First-principles data

Mg6SbAsN2 [Pmma] by a search for surface states (r²SCAN+rVV10) (remark: may differ on a face or cut of like energy) => theoretical combined extension of occupied and unoccupied surface states into the gap 0.37 eV, theoretical energy by which filled surface states extend into the bandgap 0.04 eV, theoretical extension of empty surface states into the gap from the conduction band edge 0.34 eV
AsSeF [Pmn2_1] by r²SCAN+rVV10 => volume 23.1 Å^3/atom
KH2S3 [P1] by HISS => band gap calculated with HISS 3.86 eV, theoretical HISS minimum direct gap minus fundamental gap 0.07 eV
ScVO4 [P2/c] by r²SCAN+rVV10 => volume 10.1 Å^3/atom [measured: ScVO4 (I41/amd): volume 11.72 Å³/atom (diffraction)]
BeWN2 [P6_3mc], (10-10) slab by r²SCAN+rVV10 => surface energy 2.83 J m⁻²
Li3Nb4O8 [P-3m1] by r2SCAN => crystal density 5.66 g/cm3, decomposition energy (negative if stable) 73 meV/atom, cohesive energy per atom 6.10 eV/atom, DOS at EF 0.20 per eV per atom
Al2GeO5 [C2/c] by HSEsol => theoretical band-gap energy 6.43 eV
Sc2Hf8Sn2N9 [P4/mmm] by r2SCAN => volume 13.8 Å^3/atom
Y2Nb3N [P4/nmm] by r2SCAN => crystal density 6.82 g/cm3, decomposition energy (negative if stable) 81 meV/atom, cohesive energy per atom 5.96 eV/atom, DOS at EF 0.95 per eV per atom
Rb4BeNb2Te8 [P-1] by r²SCAN+rVV10 => ΔHf -0.78 eV/atom
Zn2TeS [I-42d] by the study of doping limits (r²SCAN+rVV10, against HSE06's band edges) => p-type pinning level E_pin − E_VBM -0.43 eV, EC − EF at the n-type doping limit 0.34 eV, higher of the two doping limits, each measured into the gap from its band edge 0.34 eV
PaS2I [Cmcm] by r²SCAN+rVV10 => G 21 GPa, Young's modulus E 53 GPa